How well do first-principles methods describe Sc2Co3Si (P63/mmc)?

Lattice constant c
- calculated, PBEsol: 7.391 Å
- calculated, r²SCAN: 7.412 Å
- calculated, PBE: 7.48 Å
- lab: 7.91 Å

Volume
- calculated, HSE06: 13.21 Å³/atom
- calculated, PBE: 13.59 Å³/atom
- calculated, r2SCAN+rVV10: 13.71 Å³/atom
- calculated, SOGGA: 13.01 Å³/atom
- calculated, PET-OMat-S (machine-learned potential): 13.62 Å³/atom
- calculated, PBEsol: 13.07 Å³/atom
- calculated, r²SCAN: 13.84 Å³/atom
- calculated, MACE-MPA-0 (machine-learned potential): 13.53 Å³/atom
- calculated, HSE12s: 13.21 Å³/atom
- lab: 13.96 Å³/atom (diffraction)

Lattice constant a
- calculated, PBEsol: 4.951 Å
- calculated, PBE: 5.018 Å
- calculated, r²SCAN: 4.983 Å
- lab: 4.945 Å (diffraction)